DFT results

| compound | space group | case | method | remark | result | measured |
|---|---|---|---|---|---|---|
| ScWO4 | Cmmm | - | Boltzmann equation in r2SCAN+U | without scattering by spins | lattice thermal conductivity anisotropy κ_max/κ_min at 300 K (r2SCAN+U) 2.26; r2SCAN+U phonon thermal conductivity at 300 K in the direction of poorest heat conduction 14.08 W m-1 K-1; directionally averaged κL at 300 K (BTE, r2SCAN+U) 20.68 W m-1 K-1 | - |
| Ti3NbN4 | Pm-3m | - | r²SCAN | - | magnetic moment per atom 0.0 μB/atom | - |
| LuPt2Si2(103) slab | I4/mmm | - | r²SCAN | - | vacuum work function 4.3 eV | - |
| calcite CaCO3 | R-3c | - | r2SCAN+rVV10 | - | rigidity modulus 34 GPa; elastic modulus 90 GPa | shear modulus = 32 GPa (295 K, Voigt-Reuss-Hill average of measured elastic constants), Young's modulus = 84.3 GPa (calcite) |
| Fe3Ni13 | P-6m2 | - | Meep, on r2SCAN | - | contrast for dense lines and spaces on the mask 95.2 %; mask ΔBF between two pitches 8.2 nm | - |
| Ti3Sb | Pm-3n | - | r2SCAN, from the Fermi surface | - | average plasma frequency 2.90 eV | - |
| Ti2ZnN | Cmcm | - | r²SCAN | - | calculated energy gap 0.0 eV | - |
| Mg2Co3Si | P63/mmc | - | r²SCAN | - | magnetic moment per atom 0.0 μB/atom | - |
| Hf2GeC | P63/mmc | - | r²SCAN | - | cell volume per atom 16 Å^3/atom | - |
| Al2V4O9 | P-3c1 | - | r²SCAN | the magnetic order is undecided | magnetic moment per atom 0.0 μB/atom | - |
| molysite (FeCl3) | R-3 | - | r2SCAN+U+rVV10 | - | cell volume per atom 23 Å^3/atom | volume = 23.12 Å³/atom (diffraction) |
| Gd3GaS6 | Cmc21 | - | HSE | - | calculated energy gap 3.0 eV | - |
| Cd2Ge2As3P | C2 | - | r2SCAN+rVV10 | - | density 5.37 g/cm3; E_hull (compound itself excluded from the hull) 2 meV per atom; cohesive energy per atom 3.08 eV per atom | - |
| periclase (MgO) | - | - | r²SCAN | - | cell volume per atom 9 Å^3/atom | volume = 9.28 Å³/atom (77 K, diffraction) |
| AgZn2AlS4 | I-42m | temperature: 300, mass of: Zn, mass: 112.4 | Boltzmann equation in the hybrid HSE06, with Zn's mass set to 112.4 | - | relative coherence contribution to the lattice thermal conductivity at 300 K (BTE, HSE06, mass of one element modified) 1.82 %; 4ph share of the total scattering rate of heat-carrying phonons at 300 K (HSE06 phonon BTE, mass substitution on one element) 20.5 %; phonon mean free path at 50% cumulative lattice thermal conductivity at 300 K (BTE, HSE06, one element's mass changed) 175.1 nm; lattice thermal conductivity along the a axis at 300 K from the Boltzmann transport equation using HSE06, with the mass of one element altered 5.65 W m-1 K-1; κL along b at 300 K (BTE, HSE06, one element's mass modified) 5.65 W m-1 K-1; lattice thermal conductivity along the c axis at 300 K (BTE, HSE06) with the atomic mass of one element altered 4.17 W m-1 K-1 | - |
| KBrO3 | R3m | - | r²SCAN | - | magnetic moment per atom 0.0 μB/atom | - |
| Fe5Pt(111) slab | Cmmm | - | r²SCAN | - | vacuum work function 4.1 eV | - |
| SrLaTe2 | R-3m | - | r2SCAN+rVV10, from the optical spectrum | - | conduction-electron plasma energy 3.56 eV | - |
| Ba2Bi3 | Immm | - | r2SCAN, for the best-conducting or the mean polarisation | above a zero of ε1 at 1.35 eV that is too damped to count | first plasmon energy Ep (best-conducting or mean polarisation) 9.56 eV | - |
| Rb2CdSnO4 | I-4 | - | r²SCAN | - | cell volume per atom 19 Å^3/atom | - |
| thortveitite-type Sc2Si2O7 | - | gap: HSE06, wavelength: 589, thickness: 500 | r2SCAN with independent particles and HSE06's gap, where absorption reaches 1 per μm | by direct transitions alone, 0.31 eV above the indirect gap | absorption onset (α = 1 μm⁻¹) 6.70 eV | - |
| BaP8 | P-1 | - | r²SCAN | - | calculated energy gap 1.0 eV | - |
| W3MoSe8 | P-6m2 | - | r2SCAN+rVV10 | - | density 8.57 g/cm3; E_hull (compound itself excluded from the hull) 1 meV per atom; cohesive energy per atom 5.05 eV per atom | - |
| CsAcNb2O7 | P4/mmm | - | DD-r2SCANH with spin-orbit coupling | - | calculated energy gap 4.0 eV | - |
| HfMnSi | Pnma | - | r²SCAN | - | largest site-resolved magnetic moment 3.06 μ_B; saturation magnetization 0.00 T; absolute value of the spin polarization at EF 0.00 %; min(E_non-FM) − EFM -65 meV per magnetic atom | - |
| BaSr2Zn4 | Immm | - | r²SCAN | - | bulk modulus K 28 GPa | - |
| AgZn2InS4 | I-4 | - | HSE | - | electronic part of the relative permittivity (εel) 5.48; frequency of the softest optical mode at the Brillouin-zone center 58 cm-1; highest phonon frequency at Γ with the non-analytical term correction 347 cm-1 | - |
| Cr2GaC | P63/mmc | - | r2SCAN, from the Fermi surface | - | average plasma frequency 2.46 eV | - |
| TiV2O4 | Cmmm | - | r2SCAN+rVV10 | - | magnetic moment per atom 0.0 μB/atom | - |
| hexagonal Mn3Ge | P63/mmc | - | r2SCAN, for the best-conducting or the mean polarisation | above a zero of ε1 at 0.39 eV that is too damped to count | first plasmon energy Ep (best-conducting or mean polarisation) 16.85 eV | - |
| CsSbO3 | R-3 | - | Boltzmann equation in r2SCAN+rVV10 | - | off-diagonal share of the lattice thermal conductivity at 300 K from r2SCAN Boltzmann transport 5.35 %; r2SCAN+rVV10 anisotropy ratio (max/min) of the lattice thermal conductivity at 300 K 3.77; 300 K lattice thermal conductivity (LTC) in the lowest-κ direction from r2SCAN Boltzmann transport calculations 1.27 W m-1 K-1; mean phonon Γ/ω (r2SCAN+vdW, 300 K) 1.9 %; BTE-calculated mean phonon thermal conductivity κph at 300 K using the r²SCAN functional 3.62 W m-1 K-1 | - |
| Zr8C4N | R-3m | - | r²SCAN | - | calculated energy gap 0.0 eV | - |